Calculated properties

With PBEsol, we obtain for Cd2Be4Se3Te3 (space group P3m1) a cell volume per atom of 23.1 Å3/atom. Experiment gives CuAlSe2 (I-42d) a volume of 21.54 Å³/atom (diffraction). With SevenNet-l3i5 (machine-learned potential), we obtain for chalcopyrite copper aluminium diselenide a cell volume per atom of 22.2 Å3/atom. Experimentally, Co3Ti (Pm-3m) has a volume of 11.80 Å³/atom (diffraction). Calculations on L12 Co3Ti (space group Pm-3m, no. 221) with r2SCAN (remark: doubtful) yield a cell volume per atom of 11.5 Å3/atom. With LDA, we obtain for Hg3Zn3Se5Te (space group P3m1, no. 156) a cell volume per atom of 26.4 Å3/atom. With Stillinger-Weber (force field), we obtain for Zn7CdS5Se3 (space group P3m1, no. 156) a cell volume per atom of 21.6 Å3/atom. With PBEsol, we obtain for NiHg3 (space group Pm-3m) a cell volume per atom of 18.2 Å3/atom. With r2SCAN, we obtain for Ga4AlP5 (space group R3m) (+2.4% biaxial strain in the (0001) plane) a cell volume per atom of 21.0 Å3/atom. Calculations on CrZn12 (space group Im-3) with PBEsol (remark: not the ground state) yield a cell volume per atom of 14.5 Å3/atom. Calculations on MnHgSeTe (space group P3m1, no. 156) with r2SCAN yield a cell volume per atom of 30.8 Å3/atom. With HSE06, we obtain for Rb2SCl4Br2 (space group I4/mmm, no. 139) a cell volume per atom of 30.1 Å3/atom. Calculations on CoFeMn2N4 (space group I-4, no. 82) with PBEsol yield a cell volume per atom of 9.2 Å3/atom. Calculations on TaVS4 (space group P-1, no. 2) with MACE-MPA-0 (machine-learned potential) yield a cell volume per atom of 18.8 Å3/atom.